Simulation summary

## vanadium chromium boride (V<sub>3</sub>Cr<sub>3</sub>B<sub>8</sub>) [Pmm2]
GGA-PBE results
formation energy: -0.7 eV per atom

## intermetallic AuZr<sub>2</sub> [I4/mmm]
WC results
density of states within about 0.2 eV of the Fermi level: 0.527 states/eV per atom

## hcp Tc [P63/mmc], at 5 GPa
GGA-PBEsol results
volume: 14 Å³ per atom
experimental value: Tc (P63/mmc) at ambient pressure: volume = 14.30 Å³/atom (diffraction)

## NaTiNBr [R3m], under biaxial strain of +3% in the (0001) plane
AM05 results
mean Fermi velocity: 1.350 10⁵ m/s
largest spin moment on one atom: 0.886 μB
energy relative to the unstrained cell: 18.37 meV/atom
mean in-plane stress, positive in tension: 5.884 GPa

## Al<sub>2</sub>NP [R3m]
HSE results
computed band gap: 0.3 eV

## barium titanium tin oxide (Ba<sub>2</sub>TiSnO<sub>6</sub>) [P4/mmm], under 9 GPa pressure
GGA-PBE results
change in volume: -5.217 %

## Mo<sub>2</sub>S<sub>3</sub>Se, 2D sheet, -1.5% uniaxial strain along the shortest lattice vector
HSE06@PBE results
computed band gap: 2.2 eV

## intermetallic MoAg [P4/mmm]
DFT-LDA results
formation energy: 0.4 eV per atom

## tungsten molybdenum nitride (WMoN) [P2/m], [010]–[100] shear strain: +3%
GGA-PBE results
density of states within about 0.2 eV of the Fermi level: 0.578 states/eV per atom
energy relative to the unstrained cell: 3.379 meV/atom
shear stress: 3.010 GPa

## alpha-LiAlO<sub>2</sub> [R-3m], under uniaxial strain of +0.5% in the [0001] direction
PET-OMat-S (machine-learned potential) results
remark: without LO-TO splitting
highest zone-center phonon frequency: 698 cm⁻¹

## intermetallic PdNi [C2/m]
MEAM (force field) results
volume: 13 Å³ per atom

## intermetallic Hf<sub>2</sub>IrAgSn<sub>2</sub> [R3m]
PET-OMat-S+D3(BJ) (machine-learned potential) results
bulk modulus: 124 GPa

## titanium tantalum tungsten silicide (TiTaWSi<sub>6</sub>) [P2]
SevenNet-l3i5 (machine-learned potential) results
remark: without LO-TO splitting
highest zone-center phonon frequency: 394 cm⁻¹

## Hg8STe7 [Pmmm]
PET-OMat-S (machine-learned potential) results
remark: without LO-TO splitting
highest zone-center phonon frequency: 125 cm⁻¹

## α-LiFePO<sub>4</sub>, under uniaxial strain of +0.5% in the [100] direction
GGA-PBEsol results
remark: not the ground state
longest distance from P to its first shell of neighbours: 1.569 Å
mean transverse strain: -0.116 %

## ruthenium silicide (RuSi<sub>2</sub>) [Fm-3m]
GGA-PBEsol results
density of states within about 0.2 eV of the Fermi level: 0.738 states/eV per atom
mean Fermi velocity: 5.742 10⁵ m/s

## AuSiAs [F-43m]
GGA-PBEsol results
density: 8.498 g/cm³
mean distance to the nearest neighbour: 2.670 Å
lattice constant a: 6.166 Å
mean distance from the Au site to its 8 nearest neighbours: 2.670 Å

## gallium vanadium carbide GaVC₂ [P3m1, trigonal]
PET-OMAD-S (machine-learned potential) results
elastic constant C44: 40.66 GPa
Poisson's ratio (Hill average): 0.366
longitudinal speed of sound in a polycrystal: 6.774 km/s
transverse speed of sound in a polycrystal: 3.112 km/s
elastic Debye temperature: 457.4 K

## Ba<sub>2</sub>Mn<sub>2</sub>As<sub>2</sub>O [P6<sub>3</sub>/mmc]
PET-OMat-S (machine-learned potential) results
remark: not the ground state
shear modulus (Hill average): 24.01 GPa
Young's modulus (Hill average): 62.02 GPa
elastic constant C11: 82.51 GPa
elastic constant C12: 49.39 GPa
elastic constant C13: 28.32 GPa
elastic constant C33: 74.14 GPa

## CuGeAs [F-43m]
DFT-LDA results
remark: without LO-TO splitting
highest zone-center phonon frequency: 157 cm⁻¹

## rock-salt ScN, -2.25% (001) biaxial strain, out-of-plane dimension fixed
GGA-PBE results
lowest optical phonon at the zone centre (negative if imaginary): 272.8 cm⁻¹

## indium gallium oxide (InGaO<sub>3</sub>) [R32], [0001]–[1-100] shear strain: +4.5%
r²SCAN+D4 results
computed smallest direct gap: 2.231 eV
experimental value: unstrained InGaO3 (β-Ga2O3 type, C2/m): band gap = 3.3 eV (approximate)

## Ge₃SSeTe [Imm2, orthorhombic]
GGA-PBE results
volume: 24 Å³ per atom

## potassium magnesium antimonide (KMgSb) [P4/nmm], under biaxial strain of -4.5% in the (110) plane
DFT-LDA results
strain normal to the (110) plane: 2.859 %

## potassium yttrium tin oxide (KYSn<sub>2</sub>O<sub>6</sub>) [Fm-3m]
DFT-LDA results
remark: doubtful: it includes the strain energy of another functional's geometry
energy relative to the Amm2 structure: 181.8 meV/atom

## SnSi<sub>3</sub>O<sub>8</sub> [P3m1]
r²SCAN results
computed smallest direct gap: 3.911 eV

## α-Fe
GGA-PBE results
bulk modulus: 193 GPa
experimental value: bulk modulus = 173 GPa (α, bcc, single crystal, 298 K, derived from measured single-crystal elastic constants)

## beta-CuGaO<sub>2</sub>, under biaxial strain of -1.5% in the (100) plane
PBE+D3 results
computed smallest direct gap: 0.251 eV
experimental value: unstrained CuGaO2 (Pna21): band gap = 1.47 eV (powder, diffuse reflectance absorption edge)

## Be [P6<sub>3</sub>/mmc], under biaxial strain of -0.8% in the (0001) plane
GGA-PBEsol results
strain normal to the (0001) plane: 0.039 %

## Hf<sub>2</sub>SeTe<sub>3</sub> [P3m1]
PET-OMAD-S (machine-learned potential) results
remark: doubtful: it includes the strain energy of another functional's geometry
formation energy: -0.8 eV per atom

## intermetallic HfW [Pm-3m]
r²SCAN results
density of states within about 0.2 eV of the Fermi level: 1.510 states/eV per atom
mean Fermi velocity: 5.169 10⁵ m/s
energy relative to the P4/mmm structure: -137.0 meV/atom

## TiSnSSe3 [P3m1]
SevenNet-l3i5+D3(BJ) (machine-learned potential) results
shear modulus (Hill average): 17.68 GPa
Young's modulus (Hill average): 45.70 GPa
elastic constant C11: 105.9 GPa
elastic constant C12: 39.30 GPa
elastic constant C13: 19.52 GPa
elastic constant C33: 31.06 GPa